{"compound": "Si2GeSn", "space_group": "R3m", "system": "point defect Bi_Ge, 1 in 7", "method": "PBE", "substitution energy [eV]": 1.29}
{"compound": "Ga2InScO6", "space_group": "R3", "method": "PBE", "bulk modulus [GPa]": 163}
{"compound": "FeMo", "space_group": "Cmme", "system": "(010) surface plane, 8.3 Å film", "method": "PBEsol", "mean distance to the nearest neighbour [Å]": 2.501, "distance between the film's outermost nuclei [Å]": 6.296, "shortest distance between two atoms [Å]": 2.418}
{"compound": "fluorite-type Al2Cu", "space_group": "Fm-3m", "system": "(111) surface, 16.5 Å film", "method": "r2SCAN+D3(BJ)", "work function [eV]": 4.44}
{"compound": "InGaAl4P6", "space_group": "P3m1", "method": "PET-OMat-S+D3(BJ) (machine-learned potential)", "volume [Å³ per atom]": 21.0}
{"compound": "niobium(IV) carbide", "space_group": "P63/mmc", "method": "PBE", "formation energy [eV per atom]": -0.51, "experiment": "NbC (Fm-3m): formation enthalpy -138.9 kJ/mol (298 K)"}
{"compound": "millerite (NiS)", "space_group": "R3m", "method": "MACE-MPA-0 (machine-learned potential)", "volume [Å³ per atom]": 13.9, "experiment": "volume 14.02 Å³/atom (diffraction)"}
{"compound": "oP10-chromium tetraboride", "system": "(010) surface plane, 5.4 Å film", "method": "r2SCAN", "mean distance to the nearest neighbour [Å]": 1.738, "distance between the film's outermost nuclei [Å]": 4.604, "shortest distance between two atoms [Å]": 1.612}
{"compound": "MoNbB4", "space_group": "P6/mmm", "system": "point defect Ta_Nb, 1 in 4", "method": "PBEsol", "lattice constant a [Å]": 3.076, "lattice constant c [Å]": 6.473, "mean distance from the doped site to its 12 nearest neighbours [Å]": 2.411, "change in volume per atom [%]": 0.001}
{"compound": "rutile hafnium dioxide", "system": "(001) surface plane, 6.4 Å film", "method": "revTPSS", "electron affinity [eV]": 2.01, "experiment": "HfO2 (phase not stated): electron affinity 2.5 eV"}
{"compound": "cubic indium sesquioxide", "system": "point defect Ce_In (site 2 of 2), 1 in 16", "method": "PBEsol", "remark": "doubtful", "net spin moment of the cell [μB]": 0.100, "largest spin moment on one atom [μB]": 0.138}
{"compound": "Al2Ba3Si2", "space_group": "Immm", "method": "PBE", "remark": "doubtful: it includes the strain energy of another functional's geometry", "formation energy [eV per atom]": -0.46}
{"compound": "SnTiS4", "system": "sheet", "method": "PBE", "electron affinity [eV]": 6.33}
{"compound": "gallium mononitride", "system": "(110) film, about 8 Å thick", "method": "r2SCAN", "ionization energy [eV]": 5.96}
{"compound": "Sb4SeTe5", "space_group": "C2/m", "method": "LDA", "volume [Å³ per atom]": 30.0}
{"compound": "PbZnSSe", "space_group": "P63mc", "system": "(10-10) surface, 10.2 Å film", "method": "PBE", "surface energy [J/m²]": 0.14}